At the r²SCAN level, tetragonal Ba<sub>2</sub>AlO<sub>3</sub>Cl (space group P4/nmm, tetragonal) shows a hole effective mass (harmonic mean over directions) of 1.536 mₑ.

At the PBEsol level, cubic sodium scandium ruthenium hydride (NaScRuH<sub>6</sub>) (space group F-43m, cubic) shows a hole effective mass (harmonic mean over directions) of 5.338 mₑ, a modulus of rigidity (Hill average) of 52.03 GPa, a Hill-averaged Young's modulus of 127.6 GPa, an elastic stiffness constant C<sub>11</sub> of 151.7 GPa and an elastic stiffness constant C<sub>12</sub> of 40.72 GPa.

According to PBEsol+D3, monoclinic sodium strontium lanthanum sulfide (NaSr<sub>2</sub>LaS<sub>4</sub>) (space group P2/m, monoclinic) has a hole effective mass (harmonic mean over directions) of 0.842 mₑ.

According to LDA, Ba4Sr2Te5S (space group Cm) has a hole effective mass (harmonic mean over directions) of 0.370 mₑ.

At the LDA level, CdZn3Se2STe (space group Cm) shows a hole effective mass (harmonic mean over directions) of 0.200 mₑ.

At the PBEsol+D3 level, tetragonal Cs<sub>2</sub>TeCl<sub>4</sub>IBr (space group I4mm, tetragonal) shows a hole effective mass (harmonic mean over directions) of 1.770 mₑ, a highest phonon frequency at q = 0 for the cell used in the calculation of 262.0 cm-1 and a mixing energy relative to Cs<sub>2</sub>TeCl<sub>4</sub>Br<sub>2</sub> and Cs<sub>2</sub>TeCl<sub>4</sub>I<sub>2</sub> in the I4/mmm structure of 4.620 meV/atom.

According to LDA, tetragonal Sr<sub>2</sub>CaBN<sub>3</sub> (space group P4/mmm, tetragonal) (remark: doubtful) has a hole effective mass (harmonic mean over directions) of 0.618 mₑ.

At the PBEsol level, Ga2Al3As5 (space group R3m) shows a hole effective mass (harmonic mean over directions) of 0.165 mₑ, a modulus of rigidity (Hill average) of 40.96 GPa, a Hill-averaged Young's modulus of 103.1 GPa, an elastic stiffness constant C<sub>11</sub> of 133.4 GPa and an elastic stiffness constant C<sub>12</sub> of 44.01 GPa.

According to LDA, rhombohedral CaPS<sub>3</sub> (space group R-3, rhombohedral) has a hole effective mass (harmonic mean over directions) of 1.188 mₑ, a modulus of rigidity (Hill average) of 16.80 GPa, a Hill-averaged Young's modulus of 42.75 GPa, an elastic stiffness constant C<sub>11</sub> of 85.34 GPa, an elastic stiffness constant C<sub>12</sub> of 32.86 GPa and an elastic stiffness constant C<sub>13</sub> of 13.39 GPa.

At the TASK level, rhombohedral copper gallium sulfide (CuGaS<sub>2</sub>) (space group R-3m, rhombohedral) shows a hole effective mass (harmonic mean over directions) of 0.683 mₑ. Experimentally, CuGaS2 (I-42d) has a hole mass of 0.69 m_e (single crystal, Hall-effect analysis).

According to r2SCAN+D3(BJ), CaMgAsCl (space group R-3m) has a hole effective mass (harmonic mean over directions) of 0.553 mₑ.

At the PBEsol level, orthorhombic indium zirconium fluoride (InZrF<sub>5</sub>) (space group Imm2, orthorhombic) (remark: doubtful) shows a hole effective mass (harmonic mean over directions) of 1.371 mₑ.

At the r2SCAN+rVV10 level, monoclinic Mo<sub>2</sub>S<sub>2</sub>SeTe (space group Cm, monoclinic) shows a hole effective mass (harmonic mean over directions) of 0.883 mₑ.

According to r²SCAN, tetragonal NaIn<sub>2</sub>SbTe<sub>2</sub> (space group I-4m2, tetragonal) has a hole effective mass (harmonic mean over directions) of 0.303 mₑ.

According to r²SCAN, trigonal HfZr<sub>2</sub>SSe<sub>5</sub> (space group P3m1, trigonal) has a hole effective mass (harmonic mean over directions) of 0.289 mₑ.

According to r²SCAN, BaSrSc2Se6 (space group Cm) has a hole effective mass (harmonic mean over directions) of 0.826 mₑ.

According to PBEsol, tetragonal Rb<sub>2</sub>SCl<sub>4</sub>I<sub>2</sub> (space group I4/mmm, tetragonal) has a hole effective mass (harmonic mean over directions) of 0.155 mₑ, a modulus of rigidity (Hill average) of 7.97 GPa, a Hill-averaged Young's modulus of 20.74 GPa and a ν<sub>H</sub> of 0.301.

At the r2SCAN+SOC level, orthorhombic barium calcium mercury antimonide (BaCaHgSb<sub>2</sub>) (space group Cmc2<sub>1</sub>, orthorhombic) (remark: doubtful: the gap is so narrow that the bands may be inverted) shows a hole effective mass (harmonic mean over directions) of 0.140 mₑ.

According to r²SCAN, tetragonal silver copper aluminum telluride (AgCuAl<sub>2</sub>Te<sub>4</sub>) (space group I-42m, tetragonal) has a hole effective mass (harmonic mean over directions) of 0.289 mₑ.

According to r²SCAN, trigonal NaFeO<sub>6</sub>I (space group P312, trigonal) has a hole effective mass (harmonic mean over directions) of 2.541 mₑ and a max. atomic spin moment m<sub>s</sub> of 1.732 μ_B.

At the r2SCAN+rVV10 level, trigonal Al<sub>6</sub>N<sub>5</sub>P (space group P31m, trigonal) (remark: doubtful) shows a hole effective mass (harmonic mean over directions) of 0.859 mₑ.

At the rVV10 level, monoclinic V<sub>4</sub>Se<sub>4</sub>BrCl<sub>3</sub> (space group Cm, monoclinic) (remark: doubtful) shows a hole effective mass (harmonic mean over directions) of 2.825 mₑ.

At the SG4 level, tetragonal lithium tetraiodoaluminate (LiAlI<sub>4</sub>) (space group I-4, tetragonal) (remark: doubtful: it relaxed to a cell whose proportions differ from the given one's by over 8%) shows a hole effective mass (harmonic mean over directions) of 1.377 mₑ.

According to PBEsol, trigonal scandium gallium aluminum nitride (ScGaAlN<sub>3</sub>) (space group P-3m1, trigonal) has a hole effective mass (harmonic mean over directions) of 0.632 mₑ, a modulus of rigidity (Hill average) of 161.1 GPa, a Hill-averaged Young's modulus of 392.1 GPa, an elastic stiffness constant C<sub>11</sub> of 471.6 GPa and an elastic stiffness constant C<sub>12</sub> of 127.2 GPa.